Computed values

Q: What does GGA-PBE give for a N atom occupying an O lattice site (next to 5 Mg and 1 Zn) in Mg5ZnO6 (#12) (N doping level: 8.33%)?
A: The lattice constant a is 15.71 Å, the b lattice parameter is 3.023 Å, the c is 5.211 Å, the ⟨d⟩ from the doped site to its 6 NNs is 2.144 Å and the ΔV_atom/V_atom is 0.895 %.

Task: estimate the PBE+D3(BJ) result for a Si atom occupying a Ga lattice site (site 2 of 3) in InGa3Se4 (#156) (substituted fraction x = 1/12).
Answer: lattice constant a 3.841 Å, c 16.10 Å, ⟨d⟩ from the doped site to its 4 NNs 2.405 Å and ΔV_atom/V_atom -0.689 %

Task: estimate the r²SCAN result for Hg2ZnTe3 (#1).
Answer: lattice constant a 4.527 Å, b lattice parameter 7.870 Å and c 11.99 Å

Q: What does r²SCAN give for an Y atom occupying a Zr lattice site in D023 ZrAl3 (#139) (Y doping level: 25%)?
A: The lattice constant a is 4.042 Å, the c is 17.35 Å, the ⟨d⟩ from the doped site to its 12 NNs is 2.955 Å and the ΔV_atom/V_atom is 3.021 %.

Task: estimate the GGA-PBEsol result for InSnPBr (R3m).
Answer: lattice constant a 3.960 Å and c 22.68 Å

Task: estimate the GGA-PBEsol result for a film with its surfaces parallel to the (110) planes of InN (approximately 11 Å thick).
Answer: lattice constant a 3.528 Å, b lattice parameter 4.989 Å, mean NN distance 2.120 Å and distance between the outermost atomic planes 8.930 Å

Task: estimate the r²SCAN result for Ru2Pt (R32).
Answer: lattice constant a 4.733 Å and c 13.10 Å

Q: What does GGA-PBEsol give for a Zn atom occupying a Tl lattice site in Li2MgTl (#225) (Zn doping level: 25%)?
A: The lattice constant a is 6.612 Å, the ⟨d⟩ from the doped site to its 8 NNs is 2.809 Å and the ΔV_atom/V_atom is -2.485 %.

Task: estimate the GGA-PBEsol result for YScIn2N4 (#8).
Answer: lattice constant a 10.92 Å, b lattice parameter 3.308 Å, c 5.667 Å, calculated density 6.892 g/cc, mean NN distance 2.280 Å and β angle of the conventional unit cell 99.15 deg

Q: What does r²SCAN give for CsBiF6 (#148)?
A: The lattice constant a is 7.928 Å, the c is 8.127 Å, the calculated density is 5.134 g/cc, the mean NN distance is 2.149 Å and the average distance from Bi to its 6 nearest neighbors is 2.016 Å.
In experiments on CsBiF6 (R-3), a = 7.93, c = 8.27 Å (powder).

Task: estimate the PBE+D3(BJ) result for a Te atom occupying a Se lattice site (site 3 of 4) in In3GaSe4 (#156) (substituted fraction x = 1/16).
Answer: lattice constant a 3.982 Å, c 16.67 Å, ⟨d⟩ from the doped site to its 3 NNs 2.802 Å and ΔV_atom/V_atom 1.429 %

Task: estimate the GGA-PBEsol result for C14 Be2Mo (P63/mmc).
Answer: lattice constant a 4.422 Å and c 7.262 Å
Measurements on it find a = 4.433, c = 7.341 Å (MgZn2 type).